Simulation summary

We ran PBEsol on ZrPb2CGe2 [I-4m2] (remark: without LO-TO splitting) and found that its top zone-centre optical mode is 521 cm^-1.
We ran WC on CsInO2 [R-3m, #166] and found that its volume per atom is 16.6 Å^3/atom.
We ran LDA on SrOs2O6 [P-31m] (+0.5% biaxial strain in the (0001) plane) and found that its lowest zone-center optical phonon frequency (negative if imaginary) is 97.72 cm^-1.
We ran r2SCAN+D3(BJ) on Ta6TeS3 [Amm2, #38] (remark: doubtful) and found that its formation energy referenced to the I4/mmm phases of Ta3Te2 and Ta3S2 is 0.795 meV atom⁻¹.
When Ba2YO3F [P4/nmm, #129] is calculated with PBEsol, the computed direct gap E_g,dir is 3.421 eV.
When WIr [Cmmm, #65] (using the VIr cell parameters) is calculated with r2SCAN+SOC, the computed band-gap energy is 0.00 eV.
When NiZrO3 [R-3] is calculated with HSE06, the volume per atom is 11.4 Å^3/atom.
We ran WC on LaYCu2S4 [P-3m1, #164] and found that its volume per atom is 26.9 Å^3/atom.
We ran revTPSS on HfMoGaC [P-3m1, #164] (remark: doubtful: it includes the strain energy of another functional's geometry) and found that its formation enthalpy is -0.55 eV atom⁻¹.
We ran PBEsol on AlGa4Sb2As3 [Cm, #8] and found that its bulk modulus is 62 GPa.
We ran r2SCAN on BaCaS2 [R-3m, #166] and found that its a is 4.275 angstrom, its unit cell dimension c is 21.13 angstrom, its ρ_calc is 3.599 g/cm³, its average distance from each atom to its closest neighbor is 2.980 angstrom and its average nearest-neighbor distance around S (CN = 6) is 3.036 angstrom.
When PbB2SnO6 [R-3, #148] is calculated with r2SCAN, the a is 4.980 angstrom, the unit cell dimension c is 16.93 angstrom, the ρ_calc is 6.076 g/cm³, the average distance from each atom to its closest neighbor is 1.564 angstrom, the min. B–1NN distance is 1.376 angstrom and the largest B–ligand distance in the first coordination shell is 1.376 angstrom.
When Na2Fe2OS2 [I4/mmm, #139] is calculated with r2SCAN, the lowest zone-center optical phonon frequency (negative if imaginary) is 44.95 cm^-1.
We ran HISS on LaCo2Si [R-3m, #166] (remark: without LO-TO splitting) and found that its top zone-centre optical mode is 366 cm^-1.
We ran PBEsol on MgNbIrNi [F-43m, #216] and found that its formation enthalpy is -0.31 eV atom⁻¹.
We ran PBEsol+DMFT on Mn2InP2 [Cmmm] (on the lattice of Mn2InB2) and found that its maximum long-time d-shell magnetic moment in the paramagnetic phase is 0.329 Bohr magnetons, its max. d-shell μ_inst is 1.821 Bohr magnetons and its quasiparticle mass enhancement is 1.404.
We ran r2SCAN+D3(BJ) on Hf2NbSe2Te4 [P3m1] (+1.5% uniaxial strain along [11-20]) and found that its volume per atom is 27.7 Å^3/atom.
We ran PBEsol on PdS2F [C2221] and found that its lowest zone-center optical phonon frequency (negative if imaginary) is 105.9 cm^-1.
When MgTiAuAg [F-43m, #216] is calculated with PBEsol, the bulk resistivity at room temperature is 29.5 μΩ·cm.
When Zr4GaSnC2 [P-6m2, #187] is calculated with r2SCAN, the computed band-gap energy is 0.00 eV.
We ran SCAN on rhombohedral GeTe (+2% [11-20] uniaxial strain) and found that its computed band-gap energy is 0.40 eV. In experiments on unstrained GeTe (R3m), the optical gap is 0.5 eV.
When NaBTiO4 [I-4, #82] is calculated with PBEsol, the volume per atom is 12.7 Å^3/atom.
When Cu2GeS3 [Imm2, #44] is calculated with r2SCAN+SOC, the computed band-gap energy is 0.00 eV. When Cu2GeS3 (Cc) is measured, the band gap is 1.59 eV (exciton photoluminescence).
When BaZnAgGe2 [I-4m2] is calculated with PBEsol (remark: without LO-TO splitting), the top zone-centre optical mode is 198 cm^-1.